Simulation summary

Crystal; Symmetry; Case; Theory; Cell volume per atom [Å3/atom]; expt.
NaAlTe2; P-3m1; -; r2SCAN; 27; -
MnCoFe2; P4/mmm; 3 + 3 superlattice; PBEsol; 11; -
tetragonal SrMoO4; -; -; PBEsol; 14; volume 14.55 Å³/atom (diffraction)
orthorhombic Au1 Cd1 Ti2; Pmm2, orthorhombic; 3/3 superlattice; MACE-MPA-0 (machine-learned potential); 18; -